Computed values

KLaIn<sub>2</sub>Br<sub>6</sub> [#146], lattice fixed to that of KYIn<sub>2</sub>Br<sub>6</sub> by DFT-PBEsol (remark: doubtful: two programs disagree under PBEsol) -> calculated E<sub>g</sub>^dir 2.589 eV
SrCaZnS<sub>3</sub> [#15] by hybrid DFT (HSE06) -> calculated E<sub>g</sub>^dir 3.189 eV
ScNbO<sub>4</sub> [#88] by hybrid DFT (HSE06) -> calculated E<sub>g</sub>^dir 5.325 eV [measured: ScNbO4 (monoclinic wolframite-type, P2/c): band gap = 4.8 eV (powder, UV-vis diffuse reflectance)]
InSe [C2/m], +1.5% biaxial strain in the (100) plane by DSH -> calculated E<sub>g</sub>^dir 2.318 eV [measured: unstrained InSe (rhombohedral, R3m): smallest direct gap = 1.35 eV]
cubic perovskite CsHgF<sub>3</sub>, -3.6% isotropic strain within the (111) plane by HSE06@PBE -> calculated E<sub>g</sub>^dir 4.978 eV
InGa<sub>3</sub>P<sub>2</sub>As<sub>2</sub> [#156], at a pressure of 4 GPa by DFT-PBEsol -> calculated E<sub>g</sub>^dir 0.718 eV
BeZn<sub>3</sub>Te<sub>4</sub> [#215], +3% isotropic strain within the (001) plane by CAM-B3LYP -> calculated E<sub>g</sub>^dir 4.778 eV
GaBNP [#156], biaxially strained by -4.5% in the (10-10) plane, cell otherwise fixed by hybrid DFT (HSE06) -> calculated E<sub>g</sub>^dir 1.568 eV
Ba<sub>2</sub>BiTaO<sub>6</sub> [#12] by GLLB-SC -> calculated E<sub>g</sub>^dir 4.369 eV [measured: Ba2BiTaO6 (R-3): band gap = 3.2 eV (film, 40 nm, optical absorption)]
In<sub>2</sub>BNP<sub>2</sub> [#8], [001] axis strained by -2.25%, remaining dimensions unchanged by hybrid DFT (HSE06) -> calculated E<sub>g</sub>^dir 0.790 eV, strain energy 5.075 meV per atom, σ (uniaxial, tension positive) -4.309 GPa
K4IClBr2 [I-4] by HSEsol -> calculated E<sub>g</sub>^dir 4.980 eV
Sn<sub>7</sub>GeAs<sub>8</sub>Se<sub>8</sub> [#3] by HSE06+D3(BJ) -> calculated E<sub>g</sub>^dir 2.132 eV
SrB<sub>2</sub>PtO<sub>6</sub> [#148], at a pressure of 4 GPa by hybrid DFT (HSE06) -> calculated E<sub>g</sub>^dir 4.306 eV
GaAlSb<sub>2</sub> [#160], +2.4% isotropic strain within the (0001) plane by MS0 (remark: doubtful: the gap is so narrow that the bands may be crossed or inverted) -> calculated E<sub>g</sub>^dir 0.052 eV
Ga<sub>2</sub>TaAsO<sub>8</sub> [#65], -3.6% isotropic strain within the (010) plane by EV93 -> calculated E<sub>g</sub>^dir 2.243 eV
Na<sub>7</sub>NbO<sub>6</sub> [#146] by hybrid DFT (HSE06) -> calculated E<sub>g</sub>^dir 4.503 eV
CdZnSnSe<sub>4</sub> [#82], biaxially strained by +2% in the (001) plane, cell otherwise fixed by HSEsol -> calculated E<sub>g</sub>^dir 1.634 eV
rhombohedral perovskite BiAlO<sub>3</sub>, +0.8% isotropic strain within the (11-20) plane by optB88-vdW -> calculated E<sub>g</sub>^dir 2.852 eV
BaPtO3 [Cmcm], fixed SrPtO3 cell by B3LYP -> calculated E<sub>g</sub>^dir 2.753 eV
P [#166], at a pressure of 2 GPa by HSE06+D3 -> calculated E<sub>g</sub>^dir 3.030 eV [measured: P (black phosphorus, orthorhombic, Cmce) at ambient pressure: band gap = 0.34 eV (direct, bulk, approximate)]
GeSi<sub>2</sub> [#119], -3% isotropic strain within the (001) plane by M11 -> calculated E<sub>g</sub>^dir 5.501 eV
Cs<sub>5</sub>CuO<sub>2</sub>Te [#123], at a pressure of 1 GPa by DFT-PBEsol -> calculated E<sub>g</sub>^dir 0.812 eV
PbSnSeTe [#38] by mTASK -> calculated E<sub>g</sub>^dir 0.942 eV
zinc-blende GaSb [F-43m], at 4.5 GPa by DFT (r2SCAN) -> calculated E<sub>g</sub>^dir 0.944 eV [measured: GaSb (cubic, F-43m) at ambient pressure: band gap = 0.72 eV (300 K)]
zircon-type ScVO<sub>4</sub>, at a pressure of 8 GPa by DFT (r2SCAN) -> calculated E<sub>g</sub>^dir 3.077 eV [measured: ScVO4 (I41/amd) at ambient pressure: optical gap = 3.49 eV (77 K, lowest band of the luminescence excitation spectrum)]
Cu<sub>2</sub>GeS<sub>3</sub> [#44] by hybrid DFT (HSE06) (remark: doubtful) -> calculated E<sub>g</sub>^dir 0.644 eV [measured: Cu2GeS3 (Cc): band gap = 1.65 eV (powder, 295 K, quantum-efficiency edge)]
CsTlIn<sub>2</sub>Cl<sub>4</sub> [#10] by hybrid DFT (HSE06) -> calculated E<sub>g</sub>^dir 3.162 eV
In<sub>3</sub>AlP<sub>4</sub> [#115] by hybrid DFT (HSE06) -> calculated E<sub>g</sub>^dir 1.906 eV [measured: In3AlP4 (alloy, P63mc): band gap = 2.05 eV (nanostructure, 300 K, cathodoluminescence)]
BSe [#166], +0.8% isotropic strain within the (0001) plane by GW (G0W0@r2SCAN) -> calculated E<sub>g</sub>^dir 4.173 eV
RbNaTeCl<sub>6</sub> [#149], under uniaxial strain of -2.4% in the [1-100] direction by DD-RSH-CAM -> calculated E<sub>g</sub>^dir 5.513 eV
AlSeCl7 [P1], at 6 GPa by TASK -> calculated E<sub>g</sub>^dir 3.622 eV
Si<sub>3</sub>Ge<sub>3</sub>N<sub>8</sub> [#166] by hybrid DFT (HSE06) -> calculated E<sub>g</sub>^dir 3.028 eV